First-principles data

Na4Mn3Sb2O10 (P-1) was studied in r2SCAN+U (remark: the magnetic order is undecided), where its magnetic moment equals 0.3 μB/atom.
Within r²SCAN, NbPSe (No. 71) is found to have a calculated density of 6.38 g/cm³, a signed distance to the hull of all other phases (positive above) of 57 meV atom⁻¹, an E<sub>coh</sub> of 4.94 eV atom⁻¹ and an electronic DOS g(E<sub>F</sub>) of 0.36 per eV per atom.
Th<sub>3</sub>AsN<sub>3</sub> (No. 148) was studied in DD-RSH-CAM with spin-orbit coupling, where its computed lowest direct band-to-band transition energy minus band gap in DD-RSH-CAM equals 0.06 eV.
Within Boltzmann equation in the hybrid HSE06+D3, AlSiSe<sub>3</sub> (No. 162) (remark: relaxed again to a c axis 7% shorter than its try's) is found to have a max/min LTC anisotropy at 300 K (DFT-HSE06 + BTE) of 5.41, a proportion of lattice thermal conductivity due to interband phonon tunnelling at 300 K (Boltzmann transport, HSE06) of 2.33 %, an average phonon linewidth as a percentage of frequency at 300 K from a BTE calculation at the HSE06 level of 1.42 %, a smallest eigenvalue of κ<sub>lat</sub> (HSE06, phonon BTE, T = 300 K) of 2.48 W m-1 K-1, a direction-averaged lattice thermal conductivity κ<sub>lat</sub> at 300 K from the HSE06 phonon BTE of 9.78 W m-1 K-1 and an average lattice thermal conductivity at 300 K for a grain size of 20 nm (HSE06) of 3.02 W m-1 K-1.
Within r²SCAN, Mg4Se3S (Pmm2) is found to have an electronic contribution to the dielectric constant from r2SCAN of 4.14.
Measurements on NiPbF6 (R-3) find a volume of 13.71 Å³/atom (diffraction). NiPbF<sub>6</sub> (No. 148) was studied in r²SCAN, where its V/N equals 13 Å^3/atom.
Within r2SCAN+rVV10, Cs<sub>2</sub>S<sub>5</sub> (dicesium pentasulfide) (No. 19) is found to have a magnetic moment of 0.0 μB/atom.
YTa7O19 (P-6c2) was studied in Boltzmann equation in r2SCAN, where its fraction of the phonon thermal conductivity carried by interband tunneling at 300 K (r2SCAN BTE) equals 31.93 %, its mean phonon Γ/ω at 300 K (r2SCAN BTE) equals 4.81 % and its avg. lattice thermal conductivity (LTC) at 300 K with the r2SCAN meta-GGA equals 2.3 W m-1 K-1.
Within the Boltzmann equation for a metal (r2SCAN, scaled by Ziman's formula, with PBEsol's spin-orbit correction), Rh3Te2 (Cmcm) is found to have an electrical resistivity due to phonon scattering at 77 K in the Ziman approximation, using r2SCAN with any correction for spin-orbit interaction of 10.92 μΩ-cm.
Within Meep, on r2SCAN, Sc2BiO (P4/nmm) is found to have a 193 nm extinction ratio as a wire-grid polarizer of 16.5 dB and a wire grid polarizer transmission (193 nm) of 28 %.
palmierite-type Nb<sub>2</sub>Ba<sub>3</sub>O<sub>8</sub> was studied in r2SCANh, of the electrons alone, at long wavelengths, where its birefringence Δn equals 0.030 and its index of refraction equals 1.858.
Si2Te (Cmcm) was studied in HSE, where its magnetic moment equals 0.0 μB/atom.
Within r²SCAN, In<sub>2</sub>Ti<sub>2</sub>N (No. 166) is found to have a width of the photon-energy interval showing hyperbolic behaviour of 0.00 eV, a C* of 6, a CIE L* of 81.8, an a* (CIE 1976 L*a*b*) of -6, a CIELAB yellow-blue coordinate b* of 0.0 and a smallest principal plasma frequency ħω_p of 2.42 eV.
Measurements on NaAgO (I4/mmm) find a volume of 17.43 Å³/atom (diffraction). NaAgO (I4/mmm) was studied in r2SCAN+rVV10, where its V/N equals 17 Å^3/atom.
As measured, Ba2ZnO3 (C2/c) has a volume of 17.36 Å³/atom (diffraction). Ba2ZnO3 (C2/c) was studied in r2SCAN+rVV10, where its V/N equals 17 Å^3/atom.
Measurements on Sb2Se3 (orthorhombic, Pnma) find a band gap of 1.2 eV (0 K, approximate). rhombohedral antimony selenide was studied in HSE, where its computed bandgap energy equals 0.4 eV.
ZnBi<sub>2</sub>Cs<sub>2</sub>S<sub>5</sub> (No. 62) was studied in r2SCAN+rVV10, where its V/N equals 29 Å^3/atom.
Within HSE, Si<sub>2</sub>Se (No. 63) is found to have a computed direct band gap of 0.56 eV.
Within r2SCAN+rVV10, Bi<sub>3</sub>TeSe<sub>2</sub> (No. 164) is found to have a phonon mean-free-path at a normalised accumulated thermal conductivity of 0.5 at 300 K (Peierls–Boltzmann equation, r²SCAN) of 18.9 nm and a proportion of heat-carrying phonon scattering due to four-phonon interactions in an r2SCAN BTE calculation at 300 K of 9.2 %.
Within r2SCAN+U, Ni<sub>3</sub>BiLi<sub>2</sub>O<sub>8</sub> (No. 148) is found to have a computed direct band gap of 0.91 eV.
Pt2PdSi (Cmcm) was studied in r²SCAN, where its calculated density equals 14.74 g/cm³, its signed distance to the hull of all other phases (positive above) equals 29 meV atom⁻¹, its E<sub>coh</sub> equals 5.61 eV atom⁻¹ and its electronic DOS g(E<sub>F</sub>) equals 0.41 per eV per atom.
Within r2SCANh, ordered Hg<sub>0.25</sub>Zn<sub>0.75</sub>O (No. 31) is found to have a V/N of 13 Å^3/atom.
Within r²SCAN, the (0 0 1) face of Sn<sub>3</sub>GaSc<sub>2</sub> (No. 141) is found to have a γ<sub>surf</sub> of 0.8 J/m^2.
Experimentally, CaO (Fm-3m) has a bulk modulus of 105.9 GPa (rocksalt). CaO (calcium oxide) was studied in r2SCAN+U, where its bulk modulus B<sub>0</sub> equals 117 GPa.